Crystal  Symmetry  Functional  Volume [Å³/atom]  experiment
BaScAu  P4/nmm  DFT-PBEsol  28.8  -
Pd8SbTe2  C2/m  PET-OMat-S (machine-learned potential)  17.5  -
Mg5STeSe3  Cm  DFT-r2SCAN  26.7  -
tin selenide (Sn2Se3)  R-3c  PET-MAD-S 1.6 (machine-learned potential)  28.0  -
Ca4RhAu3 intermetallic  R-3m  DFT-r2SCAN  22.5  -
scandium bismuth sulfide (Sc2BiS)  R-3m  DFT-r2SCAN  21.9  -
CaPdBi intermetallic  Pnma  DFT-r2SCAN  24.2  -
Y3NiIn3Sn2 intermetallic  P-62m  DFT-r2SCAN  23.8  -
FePt4Ni4 intermetallic  I4/mmm  DFT-r2SCAN  13.0  -
Sr2Ca3Zn2 intermetallic  C2/m  DFT-r2SCAN  36.7  -
iridium boride (IrB2)  Pmmn  DFT-PBEsol  9.4  -
zirconium molybdenum oxide (ZrMo2O8)  C2/c  DFT-PBEsol  12.9  volume = 13.00 Å³/atom (diffraction)
CoRhNi4Al8 intermetallic  P2/m  DFT-r2SCAN  13.1  -
Sb2Te2Se3  C2/m  DFT (LDA)  28.9  -
TiCrCo10 intermetallic  P1  PET-OMat-S (machine-learned potential)  11.1  -
yttrium tantalum oxide (Y5Ta2O12)  C2/m  DFT-r2SCAN  13.4  -
Sn3Mg2Se2Te3  Immm  DFT-r2SCAN  28.1  -
calcium platinum aluminum silicide (CaPt2AlSi)  P4/nmm  DFT-PBEsol  17.7  -
Sc3IrRhCu  C2/m  SevenNet-0 (machine-learned potential)  17.2  -
Ti3Ru2Pt intermetallic  P4/mmm  DFT-r2SCAN  14.8  -
CsBiN  C2/m  DFT-r2SCAN  37.9  -
hafnium zirconium molybdenum sulfide (HfZrMoS6)  P312  rev-vdW-DF2  20.1  -
D019 WIr3  P63/mmc  DFT-HSE06  14.2  volume = 14.35 Å³/atom (diffraction)
barium calcium telluride (BaCaTe2)  R-3m  PET-MAD-S 1.6 (machine-learned potential)  37.8  -